Calculated properties

When NaC (sodium carbide) [No. 142] is calculated with DFT-PBE, the a is 6.763 angstrom, the c-axis lattice parameter is 12.59 angstrom, the D<sub>calc</sub> is 1.615 g/cm^3 and the average nearest-neighbor distance is 1.934 angstrom. In experiments on it, a = 6.756, c = 12.688 Å (tetragonal) and the density is 1.575 g/cm³ (tetragonal).

When tetragonal lead titanate [No. 99] (uniaxial strain ε = +1.5% along [110]) is calculated with DFT-PBE, the a is 3.868 angstrom, the c-axis lattice parameter is 4.686 angstrom, the D<sub>calc</sub> is 7.180 g/cm^3, the average nearest-neighbor distance is 1.994 angstrom, the shortest O–X distance (X in the first shell) is 1.741 angstrom and the maximum first-shell bond length around oxygen is 1.998 angstrom. Experiment gives unstrained PbTiO3 (P4mm) a density of 7.9 g/cm³ (single crystal). Experiment gives unstrained PbTiO3 (tetragonal, P4mm) a = 3.905, c = 4.152 Å (298 K).

When TiMoPt<sub>2</sub>Ni<sub>2</sub> [No. 12] is calculated with DFT-PBE, the a is 8.789 angstrom, the b is 2.761 angstrom, the c-axis lattice parameter is 7.587 angstrom, the D<sub>calc</sub> is 12.82 g/cm^3, the average nearest-neighbor distance is 2.637 angstrom and the lattice angle β of the conventional cell is 113.5 deg.

When orthorhombic indium monosulfide (at 2 GPa) is calculated with DFT-PBEsol, the a is 4.126 angstrom, the b is 10.73 angstrom, the c-axis lattice parameter is 3.925 angstrom, the D<sub>calc</sub> is 5.612 g/cm^3, the average nearest-neighbor distance is 2.508 angstrom and the shortest In–X distance (X in the first shell) is 2.508 angstrom. Experimentally, InS (Pnnm) has a = 4.443, b = 10.642, c = 3.94 Å (diffraction, on the paper's own axes). Experimentally, InS (Pnnm) at ambient pressure has a density of 5.18 g/cm³.

When ordered Hf<sub>0.4</sub>Ti<sub>0.6</sub>N [No. 166] (uniaxial strain ε = +2% along [0001]) is calculated with DFT-PBEsol, the a is 3.059 angstrom, the c-axis lattice parameter is 37.98 angstrom, the D<sub>calc</sub> is 9.239 g/cm^3, the average nearest-neighbor distance is 2.159 angstrom, the shortest Ti–X distance (X in the first shell) is 2.126 angstrom and the maximum first-shell bond length around titanium is 2.167 angstrom.

We ran DFT-PBEsol on Mo<sub>5</sub>RuAl<sub>2</sub> [No. 115] and found that its a is 4.891 angstrom, its c-axis lattice parameter is 4.916 angstrom, its D<sub>calc</sub> is 8.964 g/cm^3, its average nearest-neighbor distance is 2.511 angstrom, its shortest Al–X distance (X in the first shell) is 2.717 angstrom and its maximum first-shell bond length around aluminum is 2.759 angstrom.

We ran DFT-PBEsol on AlB<sub>2</sub>N<sub>2</sub>P [No. 44] and found that its a is 2.558 angstrom, its b is 4.218 angstrom, its c-axis lattice parameter is 14.54 angstrom, its D<sub>calc</sub> is 2.277 g/cm^3, its average nearest-neighbor distance is 1.601 angstrom and its shortest Al–X distance (X in the first shell) is 1.861 angstrom.

We ran DFT-PBE on HfSn3O8 [Pm] (+0.8% uniaxial strain along [100]) and found that its a is 5.969 angstrom, its b is 3.999 angstrom, its c-axis lattice parameter is 9.504 angstrom, its D<sub>calc</sub> is 4.850 g/cm^3, its average nearest-neighbor distance is 1.996 angstrom and its shortest O–X distance (X in the first shell) is 1.928 angstrom.

We ran DFT-r2SCAN on Sc<sub>2</sub>InAl<sub>2</sub>N<sub>5</sub> [No. 44] (Imm2 ordering, 37% unlike pairs) and found that its a is 3.064 angstrom, its b is 4.439 angstrom, its c-axis lattice parameter is 15.41 angstrom, its D<sub>calc</sub> is 5.208 g/cm^3 and its average nearest-neighbor distance is 2.116 angstrom.

When HfZrN<sub>2</sub>F<sub>2</sub> [No. 115] (uniaxial strain ε = +1% along [110]) is calculated with DFT-PBEsol, the a is 3.640 angstrom, the c-axis lattice parameter is 5.119 angstrom, the D<sub>calc</sub> is 8.219 g/cm^3, the average nearest-neighbor distance is 2.217 angstrom, the shortest N–X distance (X in the first shell) is 2.224 angstrom and the maximum first-shell bond length around nitrogen is 2.226 angstrom.

We ran DFT-PBEsol on ordered Si<sub>0.5</sub>Ge<sub>0.5</sub> [No. 156] and found that its a is 3.921 angstrom, its c-axis lattice parameter is 12.87 angstrom, its D<sub>calc</sub> is 3.903 g/cm^3 and its average nearest-neighbor distance is 2.394 angstrom.

When MnFe<sub>2</sub>Ni<sub>9</sub> [No. 164] (ε<sub>biax</sub> = -3% in the (0001) plane) is calculated with DFT-PBEsol, the a is 4.794 angstrom, the c-axis lattice parameter is 6.162 angstrom, the D<sub>calc</sub> is 9.410 g/cm^3, the average nearest-neighbor distance is 2.393 angstrom, the shortest Ni–X distance (X in the first shell) is 2.388 angstrom and the maximum first-shell bond length around nickel is 2.488 angstrom.

When ordered Ga<sub>0.75</sub>Al<sub>0.25</sub>N [No. 156] (ε<sub>biax</sub> = +3% in the (0001) plane) is calculated with DFT-PBEsol, the a is 3.260 angstrom, the c-axis lattice parameter is 10.13 angstrom, the D<sub>calc</sub> is 5.207 g/cm^3, the average nearest-neighbor distance is 1.948 angstrom, the shortest Ga–X distance (X in the first shell) is 1.964 angstrom and the maximum first-shell bond length around gallium is 1.977 angstrom.

We ran DFT-PBE on Na8InHg3Pb4 [P-6m2] (+3% biaxial strain in the (0001) plane) and found that its a is 5.412 angstrom, its c-axis lattice parameter is 20.21 angstrom, its D<sub>calc</sub> is 5.601 g/cm^3, its average nearest-neighbor distance is 3.246 angstrom, its shortest Hg–X distance (X in the first shell) is 3.124 angstrom and its maximum first-shell bond length around mercury is 3.758 angstrom.

When WMoO6 [P21/m] (at 12 GPa) is calculated with DFT-PBE, the a is 6.517 angstrom, the b is 5.232 angstrom, the c-axis lattice parameter is 6.517 angstrom, the D<sub>calc</sub> is 5.863 g/cm^3, the average nearest-neighbor distance is 1.799 angstrom and the maximum first-shell bond length around oxygen is 1.880 angstrom.

When Co2PtPd [Pmmm] (spins ferromagnetic) is calculated with DFT-PBE, the a is 2.679 angstrom, the b is 3.732 angstrom, the c-axis lattice parameter is 5.362 angstrom, the D<sub>calc</sub> is 12.99 g/cm^3 and the average nearest-neighbor distance is 2.651 angstrom.

When MgCd<sub>2</sub>Te<sub>3</sub> [No. 156] (uniaxial strain ε = -1.2% along [11-20]) is calculated with DFT-PBEsol, the a is 4.589 angstrom, the c-axis lattice parameter is 22.45 angstrom, the D<sub>calc</sub> is 5.173 g/cm^3, the average nearest-neighbor distance is 2.795 angstrom, the shortest Mg–X distance (X in the first shell) is 2.783 angstrom and the maximum first-shell bond length around magnesium is 2.789 angstrom.

We ran DFT (LDA) on In<sub>3</sub>Al<sub>3</sub>PAs<sub>5</sub> [No. 156] (ε<sub>biax</sub> = +1.5% in the (0001) plane) and found that its a is 4.165 angstrom, its c-axis lattice parameter is 19.96 angstrom, its D<sub>calc</sub> is 4.602 g/cm^3, its average nearest-neighbor distance is 2.484 angstrom, its shortest In–X distance (X in the first shell) is 2.579 angstrom and its maximum first-shell bond length around indium is 2.619 angstrom.

When Bi2FeAlO6 [P4/mmm] (at 8 GPa) is calculated with DFT-PBE, the a is 3.756 angstrom, the c-axis lattice parameter is 7.589 angstrom, the D<sub>calc</sub> is 9.254 g/cm^3, the average nearest-neighbor distance is 2.032 angstrom and the mean bond length between the Fe site and its 6 nearest neighbours is 1.893 angstrom.

When Li<sub>2</sub>AgSb [No. 63] is calculated with DFT-PBE, the a is 8.091 angstrom, the b is 7.386 angstrom, the c-axis lattice parameter is 5.544 angstrom, the D<sub>calc</sub> is 4.881 g/cm^3 and the average nearest-neighbor distance is 2.786 angstrom.

We ran DFT-PBEsol on ordered In<sub>0.5</sub>Ga<sub>0.5</sub>P [No. 156] and found that its a is 3.986 angstrom, its c-axis lattice parameter is 6.593 angstrom, its D<sub>calc</sub> is 4.512 g/cm^3, its average nearest-neighbor distance is 2.405 angstrom, its shortest In–X distance (X in the first shell) is 2.493 angstrom and its maximum first-shell bond length around indium is 2.544 angstrom.

When InGaAl₂N₄ [P4̄2m] is calculated with DFT (LDA), the a is 4.530 angstrom, the c-axis lattice parameter is 4.512 angstrom, the D<sub>calc</sub> is 5.282 g/cm^3, the average nearest-neighbor distance is 1.931 angstrom, the shortest Ga–X distance (X in the first shell) is 1.953 angstrom and the maximum first-shell bond length around gallium is 1.953 angstrom.

When HfZrN2 [P-1] is calculated with DFT-PBE, the a is 3.228 angstrom, the b is 5.582 angstrom, the c-axis lattice parameter is 5.607 angstrom, the D<sub>calc</sub> is 10.39 g/cm^3 and the average nearest-neighbor distance is 2.265 angstrom.

When Sc2InAlN4 [P2/m] (+2.25% uniaxial strain along [001]) is calculated with DFT-PBE, the a is 5.428 angstrom, the b is 3.167 angstrom, the c-axis lattice parameter is 5.643 angstrom, the D<sub>calc</sub> is 5.266 g/cm^3, the average nearest-neighbor distance is 2.211 angstrom and the shortest Sc–X distance (X in the first shell) is 2.199 angstrom.